DFT results

SevenNet-0 (machine-learned potential) gives Sc3Co4Cu (R-3m) a bulk modulus of 169 GPa.
r2SCAN meta-GGA gives Ti3Ag2Al (P4/mmm) a bulk modulus of 121 GPa.
HSE06 hybrid DFT predicts that ordered Ta0.2Nb0.8W (P4/mmm) has a bulk modulus of 256 GPa.
GGA-PBEsol gives MnGaB (Cmmm) a bulk modulus of 183 GPa.
r2SCAN meta-GGA gives MnFe4Co2Ni (I4/mmm) a bulk modulus of 181 GPa.
EAM (force field) predicts that Ag8Ni (I4/mmm) has a bulk modulus of 112 GPa.
vdW-DF-cx predicts that 1T-manganese ditelluride has a bulk modulus of 41 GPa. Experimentally, MnTe2 (pyrite, Pa-3) has a bulk modulus of 32.4 GPa.
MACE-MPA-0 (machine-learned potential) predicts that Mg2SnZnO4 (P2/m) (remark: doubtful: the cell is unstable against strain in DFT) has a bulk modulus of 106 GPa.
MACE-MPA-0 (machine-learned potential) predicts that Mn4Fe (I4/m) (remark: doubtful: it relaxed to a cell whose proportions differ from the given one's by over 8%) has a bulk modulus of 124 GPa.
PET-OMat-S (machine-learned potential) predicts that FeCo6Sb (P4/mmm) has a bulk modulus of 117 GPa.
SevenNet-l3i5 (machine-learned potential) gives Ca2CuF8 (C2/m) a bulk modulus of 63 GPa.
EAM (force field) predicts that Fe2CoPt8 (C2/m) has a bulk modulus of 263 GPa.
GGA-PBEsol gives VCr (Imma) a bulk modulus of 238 GPa.
MACE-MPA-0 (machine-learned potential) predicts that Ni7Au2 (P-31m) has a bulk modulus of 173 GPa.
SevenNet-l3i5 (machine-learned potential) predicts that NbTi2O6 (P312) has a bulk modulus of 192 GPa.
MACE-MPA-0 (machine-learned potential) predicts that Nb2RuCo3 (R-3m) has a bulk modulus of 257 GPa.
MACE-MPA-0 (machine-learned potential) gives CaCu2In (R-3m) a bulk modulus of 33 GPa.
PET-OMAD-S (machine-learned potential) predicts that ScAl2Ga2N5 (Imm2) has a bulk modulus of 177 GPa.
HSE06 hybrid DFT predicts that Mg2NiCu (Fm-3m) has a bulk modulus of 79 GPa.
r2SCAN meta-GGA gives MnNi3Te2Se2 (Cmm2) a bulk modulus of 57 GPa.
MACE-MPA-0 (machine-learned potential) predicts that Ta3PdAu2 (P4/mmm) has a bulk modulus of 213 GPa.
MACE-MPA-0 (machine-learned potential) predicts that YCu (Cmcm) has a bulk modulus of 61 GPa. When YCu (Pm-3m) is measured, the bulk modulus is 70.1 GPa (single crystal, from measured single-crystal elastic constants).
GGA-PBEsol predicts that Pd3Al (Pm-3m) (cell parameters taken from Pd3Sn) has a bulk modulus of 113 GPa.
GGA-PBEsol gives WPd3 (Pm-3n) (cell parameters taken from WNi3) a bulk modulus of 713 GPa.
GGA-PBEsol gives Mg3Zn5S6Te2 (P3m1) a bulk modulus of 60 GPa.
vdW-DF3-opt1 predicts that tungsten oxytetrachloride (I4) has a bulk modulus of 18 GPa.
r2SCAN meta-GGA gives SnGe4SiN8 (I-4) a bulk modulus of 201 GPa.
GGA-PBEsol gives NbW2Al (I4_1/amd) a bulk modulus of 219 GPa.
PET-OMat-S (machine-learned potential) predicts that Ru3CuPtNi7 (Pmmm) has a bulk modulus of 206 GPa.
GGA-PBEsol predicts that TaIrGe (P-42m) has a bulk modulus of 198 GPa.
r2SCAN meta-GGA gives CsBe4Sb3 (P4/mmm) a bulk modulus of 37 GPa.
GGA-PBEsol gives Hf2SnO (Cc) (remark: doubtful: it relaxed to a cell whose proportions differ from the given one's by over 8%) a bulk modulus of 136 GPa.